Formula	Symmetry	experiment	Method	Remark	Result
manganese fluoride (MnF)	#166	-	DFT-HSE06	-	largest atomic moment 4.10 μB; magnetisation 0.00 T; lead of parallel spins over the best other order -196 meV per magnetic atom
chromium nickel silicide (CrNiSi)	#74	-	DFT-r2SCAN	-	largest atomic moment 3.06 μB; magnetisation 0.00 T; size of the spin polarisation at Fermi level 0.0 %; lead of parallel spins over the best other order -390.7 meV per magnetic atom
NbCo2Rh5	P4/mmm	-	DFT-r2SCAN	the magnetic order is undecided	largest atomic moment 2.26 μB; magnetisation 0.63 T; size of the spin polarisation at Fermi level 17 %; lead of parallel spins over the best other order 0.0 meV per magnetic atom
AlAsMnO3Sr2	#129	-	DFT-r2SCAN	-	largest atomic moment 3.46 μB; magnetisation 0.36 T
calcium ruthenium arsenide (CaRu3As2)	#191	-	r2SCAN+rVV10	the magnetic order is undecided	largest atomic moment 0.39 μB; magnetisation 0.14 T; size of the spin polarisation at Fermi level 33 %; lead of parallel spins over the best other order 2.5 meV per magnetic atom
Pd2CoGa intermetallic	#139	-	DFT-r2SCAN	-	largest atomic moment 2.05 μB; magnetisation 0.45 T; size of the spin polarisation at Fermi level 13 %; lead of parallel spins over the best other order 69 meV per magnetic atom
La2CrO4	I4/m	-	r2SCAN+U	-	largest atomic moment 2.84 μB; magnetisation 0.00 T; lead of parallel spins over the best other order -188 meV per magnetic atom
cadmium manganese oxide (CdMn2O4)	#88	-	DFT-r2SCAN	-	largest atomic moment 3.25 μB; magnetisation 0.00 T; lead of parallel spins over the best other order -11 meV per magnetic atom
LiCuNiF6	R-3	-	r2SCAN+rVV10	-	largest atomic moment 1.44 μB; magnetisation 0.00 T; lead of parallel spins over the best other order -126.1 meV per magnetic atom
Ruddlesden-Popper Fe2O6Sr3	-	-	r2SCAN+U	-	largest atomic moment 3.73 μB; magnetisation 0.00 T; lead of parallel spins over the best other order -203 meV per magnetic atom
sodium vanadium chloride (Na3VCl6)	#14	-	r2SCAN+rVV10	-	largest atomic moment 1.73 μB; magnetisation 0.00 T; lead of parallel spins over the best other order -3 meV per magnetic atom
strontium uranium oxide (SrU2O6)	#151	-	DFT-r2SCAN	the magnetic order is undecided	largest atomic moment 0.92 μB; magnetisation 0.19 T; lead of parallel spins over the best other order 1 meV per magnetic atom
rubidium nickel oxide (RbNi4O8)	#12	-	r2SCAN+rVV10	the magnetic order is undecided	largest atomic moment 0.76 μB; magnetisation 0.06 T; size of the spin polarisation at Fermi level 2 %; lead of parallel spins over the best other order 3 meV per magnetic atom
rubidium nickel vanadium fluoride (Rb2NiVF6)	#225	-	DFT-r2SCAN	-	largest atomic moment 2.30 μB; magnetisation 0.42 T; lead of parallel spins over the best other order 7.3 meV per magnetic atom
yttrium manganese indium oxide (Y2MnInO6)	#26	-	r2SCAN+U	-	largest atomic moment 3.29 μB; magnetisation 0.00 T; lead of parallel spins over the best other order -14 meV per magnetic atom
SSeU	#62	saturation moment per atom 0.3633 μB (2 K, SQUID magnetometry)	DFT-PBE	-	largest atomic moment 1.88 μB; magnetisation 0.36 T; size of the spin polarisation at Fermi level 100 %; lead of parallel spins over the best other order 34 meV per magnetic atom